Calculated properties

Crystal	Symmetry	Case	Functional	Volume [Å³/atom]	experiment
RbLuTe2	R-3m	-	PET-OMAD-S+D3(BJ) (machine-learned potential)	33.1	-
Ag2CdGeS4	I-42m	[100] axis strained uniaxially by +2%	r2SCAN	23.1	-
HfMoSi2C4	P3m1	(0001)-plane biaxial strain: +2%	SevenNet-l3i5 (machine-learned potential)	13.1	-
Sc2InYN4	R-3m	-	MS1	12.6	-
intermetallic AuPt	Pmmn	-	MACE-MPA-0 (machine-learned potential)	16.8	-
LiBaScAs2	I-4m2	-	PBEsol	24.3	-
magnesium zinc oxide (Mg2ZnO3)	Cc	(001)-plane biaxial strain: +2.4%	PBEsol	12.2	-
intermetallic Cu9SnRh2	Immm	-	SG4	12.6	-
magnesium tin telluride (MgSnTe2)	R-3m	at p = 2 GPa	SevenNet-0 (machine-learned potential)	28.4	-
TaRu4CN4	P3m1	-	PBEsol	10.2	-
magnesium copper boride (Mg2Cu6B)	Fm-3m	-	LDA	12.0	-
cadmium zinc oxide (CdZn4O5)	R3m	(0001)-plane biaxial strain: +3%	r2SCAN	13.0	-
Al4P3As	R3m	at 2 GPa	PBEsol	20.6	-
mercury zinc sulfide (Hg2Zn3S5)	R3m	[11-20] axis strained uniaxially by +2%	PBE0	22.3	-
HfMoCN	P31m	-	PET-OMAD-S (machine-learned potential)	11.7	-
ZrTiSe4	P2/m	-	HSE06+D3(BJ)	22.0	volume 23.13 Å³/atom (diffraction)